{"formula": "orthorhombic aluminum tantalum oxide (Al₃TaO₇)", "sg": "C222₁", "xc": "GGA-PBEsol", "remark": "doubtful", "directionally averaged hole effective mass (harmonic mean) [m_e]": 1.820}
{"formula": "rhombohedral scandium zinc aluminum oxide (ScZnAlO₄)", "sg": "R3m", "case": "-2% biaxial strain in the (0001) plane", "xc": "GGA-PBEsol", "remark": "doubtful", "directionally averaged hole effective mass (harmonic mean) [m_e]": 1.808}
{"formula": "tetragonal copper(I) tetraiodomercurate(II)", "xc": "r2SCAN+D3(BJ)", "directionally averaged hole effective mass (harmonic mean) [m_e]": 0.542}
{"formula": "rhombohedral magnesium aluminum hafnium oxide (MgAl₂HfO₆)", "sg": "R32", "xc": "SCAN", "directionally averaged hole effective mass (harmonic mean) [m_e]": 0.828}
{"formula": "Zn3Sb2S2Cl8", "sg": "C2/m", "xc": "GGA-PBEsol", "directionally averaged hole effective mass (harmonic mean) [m_e]": 1.481}
{"formula": "WZ indium phosphide", "xc": "GGA-PBEsol", "directionally averaged hole effective mass (harmonic mean) [m_e]": 0.143, "Voigt–Reuss–Hill shear modulus [GPa]": 31.95, "E_Hill [GPa]": 82.66, "elastic tensor component C11 [GPa]": 113.1, "elastic tensor component C12 [GPa]": 48.97, "measured": "InP (F-43m): shear modulus = 34.3 GPa (isotropic average of measured elastic constants); InP (P63mc): hole mass = 0.25 m_e (nanostructure, in the basal plane, magneto-photoluminescence up to 29 T); InP (zincblende, F-43m): Young's modulus = 92 GPa (single crystal, 300 K, any direction within (111) plane, derived from measured elastic constants, ultrasound velocity)"}
{"formula": "Ba2SrTi3O9", "sg": "Cm", "xc": "GGA-PBE", "remark": "doubtful", "directionally averaged hole effective mass (harmonic mean) [m_e]": 1.470}
{"formula": "trigonal cesium hexafluorotitanate (Cs₂TiF₆)", "sg": "P3̄m1", "xc": "DFT-LDA", "directionally averaged hole effective mass (harmonic mean) [m_e]": 3.443}
{"formula": "SnGe2Si2", "sg": "Cm", "case": "+0.5% biaxial strain in the (001) plane", "xc": "GGA-PBEsol", "remark": "doubtful: the gap is so narrow that the bands may be inverted", "directionally averaged hole effective mass (harmonic mean) [m_e]": 0.087}
{"formula": "cubic rubidium lithium tantalum oxide (RbLiTa₂O₆)", "sg": "Fm3̄m", "xc": "GGA-PBEsol", "remark": "doubtful", "directionally averaged hole effective mass (harmonic mean) [m_e]": 1.527}
{"formula": "hexagonal ordered W₀.₅Mo₀.₅O₂", "sg": "P6̄m2", "xc": "PBE+D3(BJ)", "directionally averaged hole effective mass (harmonic mean) [m_e]": 0.494}
{"formula": "NaKH2O2", "sg": "Pm", "xc": "PBE+D4", "directionally averaged hole effective mass (harmonic mean) [m_e]": 1.672}
{"formula": "monoclinic tin(IV) bromide (SnBr₄)", "sg": "P2₁/c", "xc": "DFT-LDA", "remark": "doubtful", "directionally averaged hole effective mass (harmonic mean) [m_e]": 2.178}
{"formula": "2H-tungsten disulfide", "sg": "P6₃/mmc", "case": "-2.25% uniaxial strain along [11-20], other dimensions held", "xc": "r2SCAN+D3(BJ)", "directionally averaged hole effective mass (harmonic mean) [m_e]": 0.676, "strain-induced change in total energy [meV/atom]": 7.754, "axial stress under uniaxial loading (tensile positive) [GPa]": -6.328, "measured": "WS2 (single-layer 2H, P63/mmc): hole mass = 0.45 m_e (monolayer, doped, 85 K, ARPES)"}
{"formula": "hexagonal HfSi₂C₃", "sg": "P6₃mc", "xc": "GGA-PBEsol", "directionally averaged hole effective mass (harmonic mean) [m_e]": 0.464}
{"formula": "monoclinic bismuth monobromide (BiBr)", "sg": "C2/m", "xc": "rev-vdW-DF2", "directionally averaged hole effective mass (harmonic mean) [m_e]": 0.429}
{"formula": "monoclinic GeHf₅N₈", "sg": "Pm", "xc": "r2SCAN meta-GGA", "remark": "doubtful", "directionally averaged hole effective mass (harmonic mean) [m_e]": 1.706}
{"formula": "orthorhombic tantalum pentoxide (Ta₂O₅)", "sg": "Pmmn", "xc": "GGA-PBE", "directionally averaged hole effective mass (harmonic mean) [m_e]": 2.119}
{"formula": "orthorhombic Te₂MoO₉", "sg": "Cmmm", "xc": "GGA-PBE", "remark": "doubtful: the gap is so narrow that the bands may be inverted", "directionally averaged hole effective mass (harmonic mean) [m_e]": 1.604}
{"formula": "MgSiN2", "sg": "R3m", "case": "on the lattice of MgGeN2", "xc": "GGA-PBEsol", "remark": "doubtful", "directionally averaged hole effective mass (harmonic mean) [m_e]": 0.755}
{"formula": "cubic CsRbAgAsCl₆", "sg": "F4̄3m", "xc": "DFT-LDA", "directionally averaged hole effective mass (harmonic mean) [m_e]": 0.385}
{"formula": "triclinic YLaSiGeO₇", "sg": "P1", "case": "+3.6% biaxial strain in the (010) plane, other dimensions held", "xc": "r2SCAN meta-GGA", "remark": "doubtful", "directionally averaged hole effective mass (harmonic mean) [m_e]": 2.816}
{"formula": "Sr2ZrTiO6", "sg": "Pmm2", "xc": "GLLB-SC", "remark": "doubtful", "directionally averaged hole effective mass (harmonic mean) [m_e]": 1.801}
{"formula": "orthorhombic ordered Zr₀.₂₅Hf₀.₇₅O₂", "sg": "C222", "xc": "GGA-PBE", "remark": "doubtful", "directionally averaged hole effective mass (harmonic mean) [m_e]": 1.116}
{"formula": "ZrSSe", "case": "sheet", "xc": "GGA-PBE", "directionally averaged hole effective mass (harmonic mean) [m_e]": 0.216}
{"formula": "tetragonal ordered ZnS₀.₈Se₀.₂", "sg": "I4̄m2", "case": "+2.4% biaxial strain in the (001) plane, other dimensions held", "xc": "optB88-vdW", "directionally averaged hole effective mass (harmonic mean) [m_e]": 0.338, "strain-induced change in total energy [meV/atom]": 10.47, "mean in-plane stress σ∥ (positive = tensile) [GPa]": 3.209}
{"formula": "orthorhombic Si₂CN₄", "sg": "Aea2", "case": "+3.6% biaxial strain in the (001) plane, other dimensions held", "xc": "GFN1-xTB (tight binding)", "remark": "doubtful", "directionally averaged hole effective mass (harmonic mean) [m_e]": 2.536}
{"formula": "orthorhombic SnGe₂SiO₈", "sg": "Imm2", "case": "at 4 GPa", "xc": "DFT-LDA", "directionally averaged hole effective mass (harmonic mean) [m_e]": 1.257}
{"formula": "cubic MgPb₂TeO₆", "xc": "GGA-PBEsol", "remark": "doubtful", "directionally averaged hole effective mass (harmonic mean) [m_e]": 0.914}
{"formula": "trigonal gallium yttrium oxide (GaYO₃)", "sg": "P3m1", "xc": "GGA-PBEsol", "remark": "doubtful", "directionally averaged hole effective mass (harmonic mean) [m_e]": 1.348}
{"formula": "Cs4Au6S5", "sg": "P31m", "case": "+3% biaxial strain in the (0001) plane", "xc": "GGA-PBEsol", "directionally averaged hole effective mass (harmonic mean) [m_e]": 2.335, "strain-induced change in total energy [meV/atom]": 3.087, "mean in-plane stress σ∥ (positive = tensile) [GPa]": 0.520}
{"formula": "antimonselite (antimony selenide)", "xc": "r2SCAN+D3(BJ)", "directionally averaged hole effective mass (harmonic mean) [m_e]": 0.536}